Formula; Space group; System; Method; Remark; Result; experiment
α-N; Pa-3; at 3 GPa; HSE06+D3; without LO-TO splitting; maximum zone-center phonon frequency (no LO-TO splitting) 2572 1/cm; N2 (Pa-3) at ambient pressure: highest zone-centre phonon 2328 cm⁻¹ (Raman)
NaInSnF₆; P312, #149; -; PET-MAD-S 1.6 (machine-learned potential); -; "Hill-averaged shear modulus GH 6.35 GPa; VRH-averaged elastic modulus E 17.54 GPa; C11 40.19 GPa; C12 28.39 GPa; C13 18.24 GPa; C33 25.53 GPa"; -